DFT results

BiGa2Sb (I-42d) by optB86b-vdW → theoretical electronic band gap 0.00 eV
Sc2MnNiO6(111) surface (P21/c) by r2SCAN+U → surface energy γ 1.47 J m-2
C2H6PONSCl2 (P-1) by r2SCAN+rVV10 → total magnetic moment per atom 0.00 μB/atom
Pb4AuRb3 (Pmmn) by r2SCAN+rVV10 → elastic shear modulus 8 GPa, E 20 GPa
BeHgTe2 (I-42d), carriers: electrons by PBEsol, with HSE06's band energies (remark: not converged) → electron mobility along the c axis of a tetragonal, trigonal or hexagonal crystal 91 cm2/V·s
potassium monofluorophosphate (Pnma) by r2SCAN meta-GGA → mean atomic volume 16.1 Å³/atom [experiment: volume 16.29 Å³/atom (diffraction)]
NaSbI4 (C2/m) by HSE06 hybrid DFT → theoretical smallest direct gap 2.17 eV
CrMoSe4 (P-6m2) by r2SCAN+rVV10 → formation energy -0.65 eV per atom
Ba2AgInP2F2 (P-4m2), light: 1069, lifetime: 1, gap: HSE06, bands: semilocal by AMSET (on r2SCAN's bands) → electron mobility μn in the solar cell 71.6 cm2/V·s, hole mobility in the cell 14.8 cm2/V·s
Hf3SiC (Cmcm), (130) surface by r2SCAN meta-GGA → surface energy γ 1.93 J m-2
neodymium zirconate(110) surface (Fd-3m) by r2SCAN meta-GGA (remark: 4f levels left out) → valence band maximum below the vacuum level 5.58 eV
Ti9O2N4(01-14) surface (P-3c1) by r2SCAN meta-GGA → work function 3.04 eV
RuBa3O6 (R-3) by r2SCAN meta-GGA → elastic shear modulus 17 GPa, E 47 GPa
RuAsTe (P21/c) by r2SCAN meta-GGA → theoretical electronic band gap 0.31 eV
HfVO4 (C2/m) by r2SCAN+U → density 6.25 g/cm^3, signed distance to the hull of all other phases (positive above) 48 meV/atom
TiErP (P4/nmm) by r2SCAN meta-GGA → bulk elastic modulus 115 GPa
Fe4MnVSi2 (R-3m), transition: Curie by r2SCAN linear response → mean-field TC from linear-response exchange parameters 622 K, θCW (linear response) 586 K, energy width of the spin-wave dispersion from a linear-response (LR) calculation 324 meV, Dsw (linear response) 416 meV Å²
V5Te8 (C2/m) by r2SCAN meta-GGA → mean atomic volume 25.4 Å³/atom
aluminum selenate (R-3) by r2SCAN meta-GGA → formation energy -1.42 eV per atom [experiment: Al2(SeO4)3 (phase not stated): formation enthalpy -2561.7 kJ/mol (298.15 K, crystallinity not checked, solution calorimetry)]
AlZn4Ag5 (P4/mmm) by revTPSS → theoretical electronic band gap 0.00 eV
Bi2MgTiO6 (R3), (02-21) surface by r2SCAN meta-GGA (remark: perhaps lowered by a distortion) → surface energy γ 0.92 J m-2
LaGaTe2 (R-3m) by r2SCAN+rVV10 → formation energy -1.13 eV per atom
Pb3HgZr5(11-22) surface (P63/mcm) by r2SCAN meta-GGA → surface energy γ 1.32 J m-2
ZnRhHf (Cmcm) by r2SCAN meta-GGA → mean atomic volume 16.5 Å³/atom
ZnMg3S4 (P-43m) by r2SCAN meta-GGA → mean atomic volume 21.9 Å³/atom
gadolinium pyrogermanate (P1) by r2SCAN meta-GGA → elastic shear modulus 48 GPa, E 126 GPa
langasite-type BNGS by r2SCAN meta-GGA → elastic shear modulus 48 GPa, E 124 GPa
RhW5Nb6 (Immm) by r2SCAN meta-GGA → density 13.09 g/cm^3, signed distance to the hull of all other phases (positive above) 34 meV/atom, cohesive energy Ec 7.10 eV per atom, DOS at the Fermi level 0.49 per eV per atom
LaAsTe (Pnma) by r2SCANh → mean atomic volume 28.8 Å³/atom [experiment: volume 28.05 Å³/atom (153 K, diffraction)]
WSrN3 (P1) by r2SCAN meta-GGA → formation energy -0.82 eV per atom
Ga5Eu3 (Cmcm) by r2SCAN meta-GGA → density 7.18 g/cm^3, signed distance to the hull of all other phases (positive above) -4 meV/atom, cohesive energy Ec 3.21 eV per atom, DOS at the Fermi level 0.54 per eV per atom
VAgRb2S4 (Fddd) by an optimally tuned hybrid (PBE-based) → optimally tuned αSR 30.5 %, quadratic spread of the Wannier function used to tune the functional 7.80 Å²